formula	space group	system	functional	remark	result	experimental value
MoS<sub>2</sub> (dopant: Nb, doping density: 10^20.5/cm³, growth: 1100 °C at anion share 0.3)	-	-	our DFT code (r2SCAN)	-	log10 of the hole concentration in cm⁻³ 20.50; supersaturation Δμ -0.0349 eV	-
Si: the Si(001) surface with 1 Cl, 1 P, 1 Si and 2 H added, structure 1c9a9d	-	-	our DFT code (PBEsol)	-	energy relative to the starting structure -0.22 eV	-
hexagonal Ca<sub>2</sub>CuMg<sub>2</sub>P<sub>3</sub>	No. 187	-	r2SCAN+rVV10	-	theoretical energy gap 0.3 eV	-
SnSe2	P-3c1	-	optB86b-vdW	-	volumetric mass density 5.51 g cm⁻³; formation energy ΔE<sub>cp</sub> relative to the most competing phases 19 meV atom⁻¹	SnSe2 (trigonal, P-3m1): density 6.01 g/cm³
CuI, doped with 10^15.5 cm⁻³ Li, grown at 100 °C with anion share 0.8 and 10^0 bar of hydrogen	-	-	VASP (PBEsol with hybrid band edges)	hydrogen from H2 or its compound with the anion, whichever gives it the lower chemical potential	log10 of the hole concentration in cm⁻³ 18.24; acceptor depth 0.150 eV; log₁₀ solid solubility (cm⁻³) 20.87; supersaturation Δμ -0.397 eV	-
triclinic MgO<sub>6</sub>Si<sub>2</sub>Sr	No. 2	-	DFT (r2SCAN)	-	volumetric mass density 3.51 g cm⁻³; cohesive energy 6.13 eV per atom	-
tetragonal BaO<sub>5</sub>PdY<sub>2</sub>	No. 127	-	DFT (r2SCAN)	-	cell volume per atom 14 Å³/atom	volume 13.78 Å³/atom (diffraction)
GaP, doped with 10^17 cm⁻³ Mg, grown at 720 °C with anion share 0.5 and 10^−1 bar of hydrogen, annealed at 550 °C	-	-	VASP (PBEsol with hybrid band edges)	-	log10 of the hole concentration in cm⁻³ 16.98; log10(compensating charge concentration [cm^-3]) 13.9; supersaturation Δμ -0.0891 eV	-
orthorhombic CdCs<sub>2</sub>Pt<sub>4</sub>Zn	No. 51	(100) face	DFT-PBE	-	work function Φ 1.3 eV	-
cubic Be<sub>2</sub>Cu	No. 227	(111) face	learned potential, on a structure that it relaxed and DFT didn't	-	ΔE_H* (MLFF energy and relaxation, not DFT-relaxed) -0.84 eV; CH<sub>3</sub> adsorption energy E<sub>ads</sub> by machine-learned force field (MLFF-optimised geometry, not re-optimised with DFT) -0.30 eV; machine-learning force field (MLFF) ΔE<sub>ads</sub>(H) − ΔE<sub>ads</sub>(CH<sub>3</sub>) after MLFF relaxation with no DFT refinement -0.54 eV	-
cubic Au<sub>2</sub>BaLa	No. 225	-	DFT-PBE	-	cell volume per atom 29 Å³/atom	-
tetragonal Al<sub>2</sub>Se<sub>2</sub>Te	No. 109	-	r2SCAN+rVV10	-	cell volume per atom 28 Å³/atom	-
Pt3Sn/Re/Pt(111) at −2% strain, 150 °C	-	-	RPBE	-	d-band center relative to the Fermi level -2.91 eV; lowest swap energy with the first subsurface layer 1.25 eV; ΔE for CO adsorption -0.532 eV	-
rhombohedral GaNaO<sub>2</sub>	No. 166	-	DFT (r2SCAN)	-	formation enthalpy -2.0 eV per atom	-
GaAs (dopant: Zn, doping density: 10^19.3/cm³, growth: 480 °C at anion share 0.7)	-	-	our DFT code (r2SCAN)	-	log10 of the hole concentration in cm⁻³ 19.30; acceptor depth 0.0222 eV; supersaturation Δμ -0.365 eV	-
rhombohedral Gd<sub>3</sub>Pt<sub>4</sub>	No. 148	-	DFT (r2SCAN)	-	formation enthalpy -1.2 eV per atom	-
tetragonal AcRhSi<sub>3</sub>	No. 107	(100) face	DFT (r2SCAN)	-	work function Φ 3.7 eV	-
orthorhombic LaPbSbTh	No. 35	-	DFT-PBEsol	-	volumetric mass density 8.80 g cm⁻³; DOS at the Fermi level 0.28 per eV per atom	-
EuTiN<sub>2</sub>	#59	-	DFT (r2SCAN)	-	magnetic moment 1.7 Bohr magnetons per atom	-
monoclinic O<sub>5</sub>Pb<sub>2</sub>Te	No. 15	(310) face	r2SCAN+rVV10	perhaps lowered by a distortion	surface energy γ 0.7 J/m²	-
cubic Ca<sub>2</sub>H<sub>6</sub>Os	No. 225	hydrogen interstitial (H<sub>i</sub>)	the study of a defect (r2SCAN, against HSE06's band edges)	-	energy of formation of the defect with the Fermi energy at the gap centre, in the growth limit that favours it 1.18 eV	-
SiO2: α-quartz with 1 C and 2 H added, in charge state +2, structure ae474f	-	-	our DFT code (PBEsol)	-	energy relative to the starting structure -0.28 eV	-
calcite-type ScBO3	R-3c	-	BEEF-vdW	-	cell volume per atom 10 Å³/atom	volume 9.93 Å³/atom (diffraction)
junction formed from 60 nm of Si containing 4×10²⁰ P atoms/cm³ over 1×10¹⁸ B atoms/cm³ by a drive-in of 0.001 s at 1250 °C with the interstitial density multiplied by 0.62	-	-	r2SCAN solubility by mass action in a pair-diffusion simulation	-	active doping level at the surface 29.9 10¹⁹ cm⁻³	-